Computed values

Crystal, Symmetry, Case, lab value, Method, Remark, Result
rhombohedral Zr3TiSn4O12, "R3m, #160", -, -, "HSE06, of the electrons alone, at long wavelengths", -, refraction index 2.295; linear birefringence 0.129
orthorhombic Sr2CdSb2, "Cmc21, #36", "temperature: 600, bands: hse06, carriers: holes, doping: 19", -, perturbation theory (r2SCAN), -, ε_inf specified in the AMSET settings 9.9
Zr10Al9C16, P63mc, -, -, "Meep, on r2SCAN", -, polarization extinction ratio (PER) of the wire grid at 248 nm 62.5 dB; transmission of the wire grid at 248 nm 41 %
rhombohedral In2Se3, "R3m, #160", -, volume = 27.25 Å³/atom (diffraction), r²SCAN, -, cell volume per atom 28.3 A^3/atom
monoclinic Ca2Mo2C3, "C2/m, #12", -, -, GGA-PBEsol, -, net spin moment 0.00 μB per atom
Cs2HgSiTe4, Fddd, temperature: 300, -, Boltzmann equation in r2SCAN+rVV10, -, average relative linewidth ⟨Γ/ω⟩ at 300 K from the r2SCAN phonon Boltzmann equation 10.30 %
orthorhombic Nd2CuSbO7, "Imma, #74", -, -, r2SCAN+U, -, cell volume per atom 12.9 A^3/atom
tetragonal Ra3Sn2O5S2, "I4/mmm, #139", -, -, r2SCAN+rVV10, -, splitting between the lowest and next conduction bands at the conduction band minimum 2.27 eV; smallest separation ΔE_min to the next band for near-edge hole states 0.00 eV; minimum eigenvalue of the hole effective-mass tensor 0.64 m_0; maximum eigenvalue of the hole effective-mass tensor 40.36 m_0; energy separation between the VBM and the opposite-spin valence band edge 0.00 eV; energy separation to the next band at the valence band maximum 0.01 eV
rhombohedral SnGeSeS, "R3m, #160", (01-12) slab, -, r2SCAN+rVV10, -, surface energy per unit area 0.39 J/m2
monoclinic Cr3Rh2O12, "P21/c, #14", -, -, "r2SCAN+U with independent particles and r2SCAN+U's gap, where absorption reaches 1 per μm", "by direct transitions alone, 0.12 eV above the indirect gap", threshold energy hν for an absorption coefficient of 1 per micron 1.06 eV
triclinic Rb3As4OBr2Cl4F7, "P1, #1", -, -, HSE, -, ion-clamped dielectric constant 2.37; min ω_opt(Γ) 20 cm-1; highest zone-centre vibrational frequency including the LO shift 810 cm-1
monoclinic SrCaCoN2, "C2/m, #12", -, -, HSE, -, calculated lowest direct bandgap 1.99 eV
TlCu2VTe4, Cc, "temperature: 600, bands: hse06, carriers: holes, doping: 19", -, perturbation theory (r2SCAN), -, ε_inf specified in the AMSET settings 11.4
cubic Co7Pt, "Fm-3m, #225", -, -, GGA-PBEsol, -, phonon-limited electrical resistivity at 300 K in the lowest-resistivity direction 4.04 micro-ohm cm; average transport spin polarization P (phonon scattering only) 90 %; magnitude of the mean phonon-limited current spin polarization 90 %; largest phonon-limited transport spin polarisation along any direction 90 %
cubic ZnBe3Se4, "P-43m, #215", temperature: 500, -, r2SCAN+rVV10, -, "largest principal value of the r2SCAN BTE lattice thermal conductivity tensor at 500 K 15.94 W/m-K; isotope-pure κ_ph at T = 500 K, averaged over directions (BTE, r2SCAN) 17.17 W/m-K; Γ_4ph/Γ_total of heat-carrying phonons at 500 K (r2SCAN, BTE) 11.6 %; mean free path above which phonons carry half of the heat at 500 K (Boltzmann transport, r²SCAN) 75.8 nm; lattice thermal conductivity along the a axis at 500 K from the Boltzmann transport equation with r2SCAN 15.94 W/m-K; b-axis κ_l at T = 500 K obtained by solving the BTE with the r²SCAN functional 15.94 W/m-K"
tetragonal PdPtAl4, "P4/mmm, #123", -, -, r²SCAN, -, formation energy from the elements -0.80 eV/atom
hexagonal MgPo, "P63/mmc, #194", temperature: 300, -, r2SCAN+rVV10, -, "lattice thermal conductivity along the c axis at 300 K (BTE, r2SCAN) 1.79 W/m-K"
Nb3GaC, Cmcm, (010) surface, -, r²SCAN, -, surface energy per unit area 2.45 J/m2
keutschite (AgCu2AsS4), -, -, -, "AMSET without the carriers' screening of phonons (r2SCAN's bands fitted to HSE06's, with spin-orbit coupling)", -, "n-type Seebeck coefficient S (10¹⁹ cm⁻³, 600 K, AMSET) -231 μV/K; polar optical phonon scattering rate of electrons in the pure crystal at 600 K 25.8 per ps; fraction of electron scattering due to polar phonons in the pure crystal at 600 K 81 %; AMSET n-type conductivity at 600 K for n = 10¹⁹ cm⁻³ 153 S/cm"
trigonal HgWS2, "P-3m1, #164", -, -, r2SCAN+rVV10, -, ρ 9.39 g/cm^3; formation energy with respect to competing phases 16 meV/atom; cohesive energy (E_coh) 4.49 eV/atom; DOS(E_F) 0.10 per eV per atom
monoclinic Ba2YAg5S6, "C2/m, #12", -, -, Boltzmann equation in r2SCAN, -, "average lattice thermal conductivity at 300 K from the Boltzmann transport equation with r2SCAN 0.63 W/m-K; minimum principal component of κ_ph(300 K) from the BTE at the r²SCAN level 0.43 W/m-K; κ_L anisotropy (max/min) at 300 K from the r²SCAN phonon BTE 1.83; average relative linewidth ⟨Γ/ω⟩ at 300 K from the r2SCAN phonon Boltzmann equation 7.70 %; off-diagonal fraction κ_OD/κ_L at 300 K (BTE, r2SCAN) 30.50 %"
tetragonal In2ClF2, "I4/mmm, #139", -, -, r2SCAN+rVV10, -, formation energy from the elements -1.77 eV/atom
rhombohedral K2TaNbO6, "R3m, #160", -, -, DD-RSH-CAM with spin-orbit coupling, -, "calculated smallest vertical gap relative to the band gap E_g, both from DD-RSH-CAM 0.00 eV"
monoclinic Mg2NiO3, "C2/m, #12", temperature: 300, -, "Boltzmann equation in PET-OMat, on a structure that the potential relaxed and DFT didn't", -, "average phonon linewidth as a percentage of frequency at 300 K from a BTE calculation with a machine learning potential (MLP) 1.20 %; 4ph share of the total scattering rate of heat-carrying phonons at 300 K (phonon BTE with an ML potential) 6.3 %; κ-weighted median phonon MFP (MLIP, BTE, 300 K) 58.1 nm"
rhombohedral Sc2MgTiB4N2, "R3m, #160", -, -, r²SCAN, -, cell volume per atom 10.0 A^3/atom
SiPN3, P21, -, -, r²SCAN, -, net spin moment 0.00 μB per atom
hexagonal BaNiO3, "P63cm, #185", "(11-20) slab, NM calculation", -, r²SCAN, -, surface energy per unit area 0.69 J/m2
tetragonal NaAlTe2, "I-42d, #122", (102) slab, -, r2SCAN+rVV10, -, surface energy per unit area 0.44 J/m2
rhombohedral CrTiN2, "R-3m, #166", -, -, r²SCAN, -, elastic shear modulus 193 GPa; Young's modulus of elasticity 471 GPa
rhombohedral SnBiAsS, "R3m, #160", -, -, rev-vdW-DF2, -, formation energy from the elements -0.26 eV/atom
orthorhombic ZnSnN2, "Pna21, #33", (120) slab, -, r²SCAN, -, surface energy per unit area 1.58 J/m2
cubic Fe3Pt, "Fm-3m, #225", (111) slab, -, r²SCAN, -, surface energy per unit area 2.23 J/m2